Computed values

Compound  Symmetry  Case  Method  Remark  Result  experimental value
MAX-phase niobium gallium carbide  -  +0.75% biaxial strain parallel to (0001)  HISS  -  density of states within about 0.2 eV of the Fermi level 0.336 states/eV per atom; energy relative to the unstrained cell 1.714 meV/atom; mean in-plane stress, positive in tension 2.114 GPa  -
InAl2P3  Imm2  -  LDA  -  calculated band gap 1.38 eV  -
orthorhombic Ta<sub>4</sub>Nb<sub>4</sub>MnFe  Cmmm  -  AM05  doubtful: it includes the strain energy of another functional's geometry  energy of formation -0.07 eV/atom  -
monoclinic VP<sub>2</sub> (vanadium diphosphide)  C2/m  -  GGA-PBEsol  -  energy of formation -0.75 eV/atom  -
tetragonal BeInAlSe<sub>4</sub>  I-4  -  GGA-PBEsol  -  elastic constant C13 35.94 GPa; elastic constant C33 66.22 GPa; elastic constant C44 35.81 GPa; Poisson's ratio (Hill average) 0.262; longitudinal speed of sound in a polycrystal 4.083 km/s; transverse speed of sound in a polycrystal 2.319 km/s  -
Ga3AlP3N  Pmm2  -  PET-OMat-S (machine-learned potential)  -  lowest optical phonon at the zone centre (negative if imaginary) 91.63 cm⁻¹  -
trigonal Ga<sub>2</sub>AlPSb<sub>2</sub>  P3m1  +2% biaxial strain parallel to (10-10)  LDA  -  density of states within about 0.2 eV of the Fermi level 0.048 states/eV per atom  -
trigonal HfPtS<sub>4</sub>  P-3m1  -  HSE06+D3  -  calculated smallest direct gap 2.213 eV  -
LiLuC  F-43m  -  HSE06  -  calculated smallest direct gap 1.502 eV; hole mass (harmonic mean over directions) 0.771 m_e  -
hexagonal ScPtIn  P-62m  -  BEEF-vdW  -  volume 20.0 Å³/atom  -
orthorhombic TaWMo<sub>4</sub>  Cmmm  -1% biaxial strain parallel to (010)  HSE06  -  volume 15.6 Å³/atom  -
orthorhombic Cs<sub>2</sub>GeP<sub>2</sub>  Ibam  -  MACE-MPA-0+D3(BJ) (machine-learned potential)  -  volume 32.8 Å³/atom  -
triclinic CsSnGaF<sub>6</sub>  P1  -  HSE06  -  volume 19.2 Å³/atom  -
BaPtZn2Si  I4mm  -  PET-OMat-S (machine-learned potential)  -  shear modulus (Hill average) 23.79 GPa; Young's modulus (Hill average) 63.90 GPa; elastic constant C11 99.52 GPa; elastic constant C12 37.98 GPa; elastic constant C13 60.29 GPa; elastic constant C33 98.84 GPa  -
GaAl3N3As  Pm  -  r²SCAN  -  shortest distance from N to its first shell of neighbours 1.858 Å; longest distance from N to its first shell of neighbours 2.158 Å  -
monoclinic TaNS  C2/m  -  HSE06  -  calculated smallest direct gap 2.567 eV  -
monoclinic Cs<sub>2</sub>ThAu<sub>2</sub>Te<sub>4</sub>  C2/m  -  HSE06  -  calculated smallest direct gap 1.412 eV  -
trigonal HfWS<sub>2</sub>Te<sub>2</sub>  P3m1  -  r²SCAN  doubtful: it includes the strain energy of another functional's geometry  energy of formation -0.72 eV/atom  -
hexagonal MnAgGa  P6<sub>3</sub>/mmc  -  GGA-PBEsol  -  net moment 1.13 μB/atom  -
tetragonal Li<sub>2</sub>BeSiTe<sub>4</sub>  I-4  -  PBEsol+D3(BJ)  -  energy of formation -0.43 eV/atom  -
Al2GaInSbAs3  Cm, monoclinic  -  PET-OMat-S (machine-learned potential)  -  bulk modulus 54 GPa  -
α-bismuth oxide  P2<sub>1</sub>/c  -  PET-OMat-S (machine-learned potential)  -  volume 17.1 Å³/atom  volume 16.47 Å³/atom (diffraction)
FePTe  P21/c  -  r²SCAN  -  energy of formation -0.23 eV/atom  -
AgZnVO4  I-4  -  HSE06  -  calculated band gap 3.99 eV  -